According to DFT-LDA, SnRaO3 [Pm-3m] has a volume of 14.2 Å³ per atom.
According to PET-OMat-S (machine-learned potential), BeSe2 [Pa-3] has a volume of 17.5 Å³ per atom.
At the GGA-PBEsol level, Al2RhRu2Ta [P4mm] shows a volume of 14.1 Å³ per atom.
According to r²SCAN, InRuSr2O6 [Fm-3m] (remark: not the ground state) has a volume of 13.2 Å³ per atom.
At the MACE-MPA-0 (machine-learned potential) level, fergusonite lutetium niobate shows a volume of 12.2 Å³ per atom.
At the PET-OMat-S (machine-learned potential) level, CdZnMg3 [Imm2] (pressurized to 0.5 GPa) shows a volume of 21.1 Å³ per atom.
According to LAK, rock-salt YN [Fm-3m] has a volume of 15.0 Å³ per atom. In the lab, YN (Fm-3m) shows a volume of 14.50 Å³/atom (diffraction).
At the BEEF-vdW level, AlGa3As4 [Pmm2] shows a volume of 24.0 Å³ per atom.
At the r²SCAN level, La4P3Se [I4/mmm] shows a volume of 28.0 Å³ per atom.
According to PET-MAD-S 1.6 (machine-learned potential), ZnAuCd2Ba [I4mm] has a volume of 25.2 Å³ per atom.
At the GGA-PBEsol level, AuAg4In [P2/m] shows a volume of 17.4 Å³ per atom.
At the GGA-PBEsol level, Ni5Nb [F-43m] (pressurized to 6 GPa) shows a volume of 11.2 Å³ per atom.